{"formula": "MnTe2", "sg": "P-3m1", "xc": "PBEsol+SOC", "net magnetization [μB/atom]": 1.04}
{"formula": "cubic MoBaO3", "case": "uniaxial strain ∥ [001]: +1%, transverse dimensions constant", "xc": "DFT (PBEsol)", "electronic density of states near the Fermi level (within about 0.2 eV) [states/eV per atom]": 0.373, "strain energy per atom [meV atom⁻¹]": 1.052, "longitudinal stress in uniaxial tension (+) or compression (−) [GPa]": 2.762}
{"formula": "Cu4P", "sg": "I4/m", "xc": "DFT (r2SCAN)", "formation enthalpy [eV/atom]": 0.03}
{"formula": "Zn2HgMgSe4", "sg": "No. 160", "xc": "PET-OMat-S (machine-learned potential)", "remark": "without LO-TO splitting", "highest Γ-point phonon frequency [1/cm]": 292}
{"formula": "CuAg2", "sg": "No. 140", "xc": "vdW-DF-C09", "atomic volume [Å³/atom]": 15.4}
{"formula": "AlMg3Ca2", "sg": "No. 166", "xc": "hybrid DFT (HSE06)", "calculated band-gap energy [eV]": 0.00}
{"formula": "C2MgN2S2", "sg": "No. 14", "xc": "HSE06+D3(BJ)", "formation enthalpy [eV/atom]": -0.21}
{"formula": "aluminium nitride", "sg": "No. 216", "case": "under biaxial strain of -1.5% in the (001) plane", "xc": "DSH", "calculated minimum direct energy gap [eV]": 6.335, "lab value": "AlN (F-43m): smallest direct gap = 5.93 eV (film, spectroscopic ellipsometry)"}